hexagonal MoP, -1% uniaxial strain along [11-20] by PBEsol -> lowest zone-center optical phonon frequency (negative if imaginary) 412.5 cm⁻¹
SnSi2 (space group Cm) by PET-MAD-S 1.6 (machine-learned potential) -> G_H 37.32 GPa, Hill-averaged Young's modulus 94.18 GPa
lanthanum iron silicide (LaFe2Si2) (space group I4/mmm, tetragonal) by PBE -> crystallographic density D_x 6.246 g/cm3, average nearest-neighbor distance ⟨d_NN⟩ 2.466 Å, lattice parameter along the a axis 4.055 Å, lattice constant c 9.921 Å, average distance from the Fe site to its 4 nearest neighbors 2.282 Å; vs measured: a = 4.059, c = 10.163 Å (powder X-ray diffraction)
C2SiZr (space group P63mc, hexagonal) by SevenNet-l3i5 (machine-learned potential) -> C44 21.98 GPa, Hill-averaged Poisson ratio 0.359, polycrystalline longitudinal sound velocity 6.877 km s⁻¹, speed of sound (shear waves, polycrystal) 3.226 km s⁻¹, θ_D from elastic constants 450.2 K
Ba2NbPbO6 (space group P4/mmm) by PBEsol -> atomic volume 15.3 Å^3/atom
TiSn3S8 (space group Pm), -0.8% biaxial strain in the (001) plane by PBE+D3(BJ) -> atomic volume 21.5 Å^3/atom
strontium calcium titanium oxide (SrCaTiO4) (space group I4mm, tetragonal) by LDA (remark: doubtful) -> electron band mass 0.58 m_0
niobium molybdenum sulfide (NbMoS4) (space group P-6m2, hexagonal) by PBE -> N(E) within ~0.2 eV of E_F 0.421 states/eV per atom
ordered In0.75Ga0.25Te0.5Se0.5 (space group Cm, monoclinic), -1% uniaxial strain along [100] by PBE+D3(BJ) -> strain energy 0.353 meV per atom, uniaxial stress (+ tensile, − compressive) -0.244 GPa
CuGe2MgO6 (space group R3, rhombohedral), at 6 GPa by PBE+D3 -> N(E) within ~0.2 eV of E_F 0.403 states/eV per atom, spin polarization around the Fermi energy -100 %, largest on-site spin moment 0.657 μB
Fe3BP (space group Cmcm) by PBE -> atomic volume 10.1 Å^3/atom
silver thallium telluride (AgTlTe) (space group Pnma, orthorhombic), +0.8% biaxial strain in the (001) plane by PBE -> maximum distance from Ag to its first-shell neighbors 3.596 Å, strain perpendicular to the (001) plane -1.082 %
β-N4Sn3 (space group P63/m, hexagonal) by PET-OMat-S (machine-learned potential) -> E_f 0.26 eV per atom
orthorhombic CKNS by PBEsol (remark: doubtful: the result may have an error that comes from the set-up or the analysis) -> electron band mass 0.92 m_0
Mn-Fe-Ni compound Mn2FeNi (space group P4/mmm, tetragonal) by rSCAN -> computed band gap 0.00 eV
Al4BiSb3 (space group Pmm2, orthorhombic) by PBEsol -> computed minimum direct energy gap 0.922 eV